## LaTaO4 [Cmc21], +1% uniaxial strain along [010]
DFT (PBEsol) results
lowest q = 0 optical phonon frequency ν_opt (minus sign if imaginary): 55.90 1/cm
average high-frequency dielectric constant: 5.140
n∞ (orientational average): 2.267
expt.: unstrained LaTaO4 (monoclinic P21/c): electronic permittivity 4.63 (ceramic, 300 K, infrared reflectivity fit)

## AuCu5Al2 [I4/mmm]
r2SCAN meta-GGA results
cell volume per atom: 13.0 Å^3/atom

## BaTiO3 [Amm2]
DFT (PBEsol) results
calculated minimum vertical band gap: 2.455 eV
expt.: BaTiO3 (tetragonal, P4mm): smallest direct gap 3.13 eV (single crystal, 298 K, from k^2 extrapolation, optical absorption edge)

## Cu2CoCrO4 [C2/m]
HISS results
cell volume per atom: 10.3 Å^3/atom

## InAlSe2 [C2/c]
evGW@r2SCAN results
calculated electronic band gap: 1.41 eV

## IrIn2 [P-62m]
DFT (PBEsol) results
K0: 124 GPa

## LiTaSe3 [R3c]
r2SCAN meta-GGA results
cell volume per atom: 22.1 Å^3/atom

## MgAl2SeS3 [Cm]
r2SCAN meta-GGA results
highest Gamma-point phonon wavenumber of the calculated cell: 476.7 1/cm
MgAl2Se4–MgAl2S4 mixing energy (P-42m endmembers as reference): 3.957 meV/atom

## MgTiGa2 [P4/mmm]
DFT-LDA results
formation enthalpy: -0.34 eV per atom

## SnSi3O8 [Pmmm]
PET-OMat-S (machine-learned potential) results
cell volume per atom: 9.2 Å^3/atom

## In4PAsSb2 [R3m], external pressure of 0.5 GPa
MACE-MPA-0+D3(BJ) (machine-learned potential) results
cell volume per atom: 30.5 Å^3/atom

## K2Li2ThO4 [C2/m]
r2SCAN0 results
calculated minimum vertical band gap: 5.690 eV

## SrMg2Ti2O7 [Imm2]
DFT (PBEsol) results
remark: doubtful: two programs disagree under PBEsol
lowest q = 0 optical phonon frequency ν_opt (minus sign if imaginary): -129.2 1/cm

## LaHfNbO6 [P-31c], +1% isotropic strain within the (0001) plane
SevenNet-l3i5+D3(BJ) (machine-learned potential) results
cell volume per atom: 14.4 Å^3/atom

## titanium orthosilicate [Cmmm]
r2SCAN meta-GGA results
remark: without LO-TO splitting
highest optical phonon frequency at Γ: 874 1/cm

## RbK2OCl [P4/mbm]
DFT-LDA results
remark: doubtful: it includes the strain energy of another functional's geometry
formation enthalpy: -1.59 eV per atom

## LaYS2 [P4/mmm]
HISS results
calculated electronic band gap: 0.00 eV

## Ba3Pt3Al2ZnIn3 [Cm]
DFT (PBEsol) results
D(E) averaged from about 0.4 eV below to about 0.4 eV above EF: 0.584 states/eV per atom
highest Gamma-point phonon wavenumber of the calculated cell: 309.7 1/cm
BaPtZnIn–BaPtAlIn mixing energy (R3m endmembers as reference): -3.754 meV/atom

## Ca3La3AlGa2Si3 [C2]
mBEEF results
remark: doubtful: it includes the strain energy of another functional's geometry
formation enthalpy: -0.61 eV per atom

## YGa [Cmcm], at the lattice parameters of YSi
r2SCAN+D3(BJ)-ATM results
D(E) averaged from about 0.2 eV below to about 0.2 eV above EF: 0.700 states/eV per atom
avg. Fermi velocity vF: 3.299 10⁵ m/s

## Rb2ZnCdOSe2 [Cm]
r2SCAN+D4 results
average high-frequency dielectric constant: 4.448
n∞ (orientational average): 2.109

## MoVS4 [P-6m2]
HSE06 hybrid DFT results
net magnetic moment μ: 0.17 μB per atom

## V6RuMo [Amm2]
MACE-MPA-0 (machine-learned potential) results
lowest q = 0 optical phonon frequency ν_opt (minus sign if imaginary): 167.8 1/cm

## In2S2Se [R-3m]
PET-OMat-S+D3(BJ) (machine-learned potential) results
remark: without LO-TO splitting
highest optical phonon frequency at Γ: 279 1/cm